r²SCAN run on VMnNP (space group Cc), +1.6% biaxial strain in the (001) plane, other dimensions held (remark: doubtful: the average over energy may be far from the value at the Fermi level itself, and can even change the other way) finished: density of states within about 0.4 eV of the Fermi level = 0.751 states/eV per atom
GGA-PBEsol run on ordered Si0.5Sn0.5 (space group Cm), +2% biaxial strain in the (001) plane, other dimensions held finished: energy relative to the unstrained cell = 9.029 meV/atom, mean in-plane stress, positive in tension = 2.607 GPa
GGA-PBEsol run on intermetallic PtCu2 (space group Fm-3m) finished: theoretical band gap = 0.0 eV
GGA-PBE run on NiCu (space group Pm-3m) finished: net magnetic moment = 0.1 μB per atom
vdW-DF2 run on alpha-Zr (space group P63/mmc) finished: theoretical band gap = 0.0 eV [experiment: band gap = 0 eV (a metal, no gap)]
DFT-LDA run on Fe (space group Fm-3m) finished: volume = 10 Å³ per atom [experiment: volume = 11.58 Å³/atom (diffraction)]
GGA-PBEsol run on barium strontium manganese oxide (BaSrMn2O6) (space group P-6m2), spins alternating (0001) planes finished: net magnetic moment = 0.0 μB per atom
r²SCAN run on rubidium palladium carbide (Rb2PdC2) (space group P-3m1) finished: elastic constant C33 = 232.7 GPa, elastic constant C44 = 5.00 GPa, Poisson's ratio (Hill average) = 0.318
DFT-LDA run on ordered WS1.5Te0.5 (space group P-6m2), P3m1 order with 15% unlike pairs finished: volume = 19 Å³ per atom
SevenNet-0 (machine-learned potential) run on Sn2HfSiO8 (space group Pmmm) finished: bulk modulus = 210 GPa
revTPSS run on manganese iron boride (MnFe7B4) (space group Cmm2) finished: theoretical band gap = 0.0 eV
GGA-PBEsol run on intermetallic NiCuAl2 (space group P4/mmm) finished: resistivity times mean free path, ρλ (mean over directions) = 10.83 10⁻¹⁶ Ω m², resistivity times mean free path, ρλ (in the basal plane) = 10.01 10⁻¹⁶ Ω m², resistivity times mean free path, ρλ (along c) = 12.94 10⁻¹⁶ Ω m², Poisson's ratio (Hill average) = 0.302, longitudinal speed of sound in a polycrystal = 6.401 km/s, transverse speed of sound in a polycrystal = 3.411 km/s
MACE-MPA-0+D3(BJ) (machine-learned potential) run on LiNbO3-type TiZnO3 (space group R3c) finished: volume = 10 Å³ per atom
GGA-PBE run on SnSi3CGe3 (space group Cm), +1.5% uniaxial strain along [010] finished: volume = 20 Å³ per atom
PBE+D3(BJ) run on TiSnS4 (space group P3m1) finished: shear modulus (Hill average) = 23.02 GPa, Young's modulus (Hill average) = 57.84 GPa, elastic constant C11 = 136.4 GPa, elastic constant C12 = 32.45 GPa, elastic constant C13 = 11.73 GPa
GGA-PBEsol run on ordered Ta0.6Nb0.4C (space group C2/m) finished: formation energy = -0.7 eV per atom
r²SCAN run on tungsten molybdenum nitride (WMo2N3) (space group Cm) finished: density of states within about 0.4 eV of the Fermi level = 0.445 states/eV per atom, energy relative to the C2/m order with 50% unlike pairs = 0.667 meV/atom
PBE+D3(BJ) run on BiSbTe3 (space group C2/m), C2/m order with 56% unlike pairs finished: volume = 32 Å³ per atom
GGA-PBE run on ordered Hf0.5Ti0.5N (space group P4/mmm), on the lattice of HfZrN2 finished: bulk modulus = 171 GPa
GFN1-xTB (tight binding) run on B20 CoSi (space group P213) finished: volume = 11 Å³ per atom
Tersoff (force field) run on C (space group R-3) finished: volume = 6 Å³ per atom [experiment: C (Fd-3m): volume = 5.67 Å³/atom (diffraction)]
r²SCAN run on hexagonal Li3P, +1% biaxial strain in the (0001) plane finished: lowest optical phonon at the zone centre (negative if imaginary) = 129.7 cm⁻¹
GGA-PBEsol run on In2GaPAs2 (space group Cm), +2% biaxial strain in the (001) plane finished: volume = 26 Å³ per atom
GGA-PBEsol run on HNiO2 (space group C2/m) finished: density of states within about 0.4 eV of the Fermi level = 0.396 states/eV per atom, largest spin moment on one atom = 0.351 μB
RPBE run on B1 MgO, -2.4% biaxial strain in the (111) plane finished: volume = 10 Å³ per atom [experiment: unstrained MgO (Fm-3m): volume = 9.34 Å³/atom (300 K, diffraction)]
GGA-PBE run on Fe2PtPd (space group I4/mmm) finished: volume = 14 Å³ per atom
r²SCAN run on HfSi3C4 (space group P3m1), at 10 GPa finished: lattice constant a = 3.128 Å, lattice constant c = 21.00 Å, density = 5.802 g/cm³, mean distance to the nearest neighbour = 1.904 Å, shortest distance from C to its first shell of neighbours = 1.844 Å, longest distance from C to its first shell of neighbours = 2.140 Å
GGA-PBE run on Ge3N4 (space group I-43d) finished: mean electron effective mass = 0.20 electron masses
MACE-MPA-0 (machine-learned potential) run on scandium indium aluminum sulfide (ScInAl2S6) (space group R3) (remark: without LO-TO splitting) finished: highest zone-center phonon frequency = 332 cm⁻¹
GFN1-xTB (tight binding) run on NbWS4, sheet, +4% biaxial strain in its plane finished: density of states within about 0.2 eV of the Fermi level = 0.934 states/eV per atom, energy relative to the unstrained cell = 28.81 meV/atom, mean in-plane stress, positive in tension = 3.360 N/m
GGA-PBE run on ordered Mg0.5Zn0.5O (space group P3m1), at 10 GPa finished: theoretical band gap = 1.6 eV [experiment: Mg0.5Zn0.5O (alloy, P63mc): band gap = 4.5 eV (film)]
PET-OMAD-S (machine-learned potential) run on intermetallic Li2BaGa2 (space group I4/mmm) (remark: without LO-TO splitting) finished: highest zone-center phonon frequency = 293 cm⁻¹